{"formula": "hexagonal La2O2S", "sg": "P-3m1", "case": "+2.4% biaxial strain in the (11-20) plane", "xc": "HSE06@PBE", "calculated minimum direct band gap [eV]": 4.587}
{"formula": "Cd2SSe", "sg": "P3m1", "case": "uniaxial [11-20] strain of +1.5%, laterally clamped", "xc": "PBE0@PBE", "calculated minimum direct band gap [eV]": 2.284}
{"formula": "Cu2In2S3Se", "sg": "C2", "case": "+1% uniaxial strain along [010]", "expt.": "CuInSe0.5S1.5 (alloy, I-42d): band gap 1.33 eV (film, 295 K, optical transmission)", "xc": "PBE", "remark": "doubtful: the gap is so narrow that the bands may be crossed or inverted", "calculated minimum direct band gap [eV]": 0.036}
{"formula": "NaMgAs", "sg": "P4/nmm", "case": "uniaxially strained by -0.75% along [001]", "xc": "GLLB-SC", "calculated minimum direct band gap [eV]": 2.646}
{"formula": "Zr2SiN4", "sg": "Cc", "case": "at the lattice parameters of Ge2SiN4", "xc": "PBE", "calculated minimum direct band gap [eV]": 0.573}
{"formula": "HfZrSnS6", "sg": "P3m1", "case": "under biaxial strain of +1% in the (0001) plane", "xc": "HSE06@PBE", "calculated minimum direct band gap [eV]": 2.613}
{"formula": "InScAl2N4", "sg": "P3m1", "case": "under biaxial strain of -1% in the (10-10) plane", "xc": "PBE", "calculated minimum direct band gap [eV]": 1.606}
{"formula": "NaAg7O4", "sg": "R-3m", "xc": "r2SCAN", "calculated minimum direct band gap [eV]": 0.850}
{"formula": "hexagonal CsMgCl3", "case": "under biaxial strain of -1.5% in the (0001) plane", "expt.": "unstrained CsMgCl3 (P63/mmc): band gap 8.5 eV", "xc": "HSE06", "calculated minimum direct band gap [eV]": 6.571}
{"formula": "TaNb3N4", "sg": "Pmm2", "case": "uniaxial [010] strain of +3%, laterally clamped", "xc": "SCAN", "calculated minimum direct band gap [eV]": 0.617}
{"formula": "Cs6OBr4", "sg": "R-3c", "case": "-2.25% biaxial strain in the (10-10) plane", "xc": "PBEsol", "calculated minimum direct band gap [eV]": 2.007}
{"formula": "Pb2ZrTiO6", "sg": "P4mm", "xc": "PBE", "calculated minimum direct band gap [eV]": 2.912}
{"formula": "GaBN2", "sg": "P3m1", "xc": "HSE06@PBE", "calculated minimum direct band gap [eV]": 4.417}
{"formula": "NiAs-type BaO", "expt.": "BaO (NaCl type, Fm-3m): smallest direct gap 3.98 eV (single crystal, 2 K, direct gap at X point)", "xc": "LDA", "calculated minimum direct band gap [eV]": 2.434}
{"formula": "alpha-Si3N4", "sg": "P31c", "case": "-1.5% biaxial strain in the (10-10) plane, other dimensions held", "expt.": "unstrained Si3N4 (P31c): optical gap 5.6 eV (powder, diffuse reflectance edge)", "xc": "PBE", "calculated minimum direct band gap [eV]": 4.726}
{"formula": "CdSnO2", "sg": "I4mm", "case": "at the lattice parameters of MgSnO2", "xc": "HSE06", "calculated minimum direct band gap [eV]": 1.839}
{"formula": "C3Si", "sg": "P-4m2", "case": "under biaxial strain of -2% in the (001) plane", "xc": "HSE06", "calculated minimum direct band gap [eV]": 2.943}
{"formula": "SnTe", "case": "2D form, -0.75% in-plane uniaxial strain perpendicular to the shortest lattice vector", "xc": "PBE", "remark": "doubtful: the k-points may have missed a band edge, or a crossing of bands", "calculated minimum direct band gap [eV]": 0.725}
{"formula": "CdZnIn4O8", "sg": "F-43m", "xc": "r2SCAN", "calculated minimum direct band gap [eV]": 1.790}
{"formula": "GeSiO4", "sg": "P21", "case": "-3.6% (100) biaxial strain, out-of-plane dimension fixed", "xc": "PBE", "calculated minimum direct band gap [eV]": 3.893}
{"formula": "GeSiN2O", "sg": "P21", "case": "uniaxially strained by -1% along [010]", "xc": "HSE06@PBE", "calculated minimum direct band gap [eV]": 5.329}
{"formula": "Mg2Cd4S3Se3", "sg": "P3m1", "xc": "BLYP", "calculated minimum direct band gap [eV]": 1.029}
{"formula": "B3N2P", "sg": "Cm", "xc": "rev-vdW-DF2", "calculated minimum direct band gap [eV]": 1.690}
{"formula": "Na2CaNI", "sg": "P4/mmm", "xc": "LAK", "calculated minimum direct band gap [eV]": 0.567}
{"formula": "GaAlO3", "sg": "R32", "case": "under biaxial strain of +2% in the (0001) plane", "expt.": "GaAlO3 (alloy, R-3c): band gap 6.45 eV (film, XPS energy-loss onset)", "xc": "HSE06@PBE", "calculated minimum direct band gap [eV]": 5.394}
{"formula": "CuPt-ordered GaAlAs2", "sg": "R3m", "xc": "GW (G0W0@PBEsol)", "calculated minimum direct band gap [eV]": 1.838}
{"formula": "ScSbSe2Te", "sg": "R3m", "case": "+2.25% uniaxial strain along [1-100]", "xc": "HSEsol", "calculated minimum direct band gap [eV]": 0.706}
{"formula": "Ba2ZrTiO6", "sg": "P4/mmm", "case": "under +1.2% shear between [100] and [001]", "xc": "PBE", "calculated minimum direct band gap [eV]": 2.022}
{"formula": "BaPbZr2O6", "sg": "Pmm2", "case": "+3% biaxial strain in the (010) plane, other dimensions held", "xc": "PBE", "calculated minimum direct band gap [eV]": 3.477}
{"formula": "MgSiNSb", "sg": "P3m1", "case": "+2% uniaxial strain along [0001]", "xc": "HSE06", "calculated minimum direct band gap [eV]": 0.668}
{"formula": "Al2AsSb", "sg": "R3m", "case": "under biaxial strain of +1.6% in the (0001) plane", "xc": "HSE06@PBE", "calculated minimum direct band gap [eV]": 0.844}
{"formula": "SnGeSi2O8", "sg": "Immm", "case": "uniaxially strained by +2% along [100]", "xc": "PBE0@PBE", "calculated minimum direct band gap [eV]": 5.098}